Calculated properties

Q: What does r2SCAN+rVV10 give for trigonal TlSbO3 (P-31c)?
A: The shear modulus μ is 26 GPa and the Young's modulus E is 65 GPa.

Task: estimate the r2SCAN+rVV10 result for trigonal MnTi2Se6 (P-31m).
Answer: average volume per atom 21.9 Å³/atom

Q: What does r²SCAN give for trigonal La2YCuO5 (P-3m1)?
A: The total magnetic moment per atom is 0.00 μB/atom.

Task: estimate the r²SCAN result for trigonal AuAl5Si4 (P3).
Answer: formation enthalpy -0.05 eV per atom

Q: What does r²SCAN give for a (331) slab of cubic Cd2Nb2O6F (Fd-3m)?
A: The surface formation energy is 0.67 J/m2.

Task: estimate the r²SCAN result for Mn4CoGa3 (Im-3m).
Answer: theoretical density 7.33 g/cc, formation energy with respect to competing phases 31 meV per atom, cohesive energy of the solid 3.49 eV per atom and density of states at the Fermi energy 0.23 per eV per atom

Task: estimate the r2SCAN+U+rVV10 result for triclinic Co(SO4)F (P-1).
Answer: bulk modulus 58 GPa

Experimentally, GeS2 (I-42d) has a volume of 22.88 Å³/atom (diffraction).
Task: estimate the HSE result for triclinic germanium disulfide (P1).
Answer: average volume per atom 42.4 Å³/atom